Computed values

monoclinic O₂Te (#15) / PET-OMat-S+D3(BJ) (machine-learned potential) (remark: without LO-TO splitting) / maximum zone-center phonon frequency (no LO-TO splitting): 657 cm^-1 [expt.: O2Te (P43212): highest zone-centre phonon 786 cm⁻¹ (single crystal, 85 K, Raman scattering)]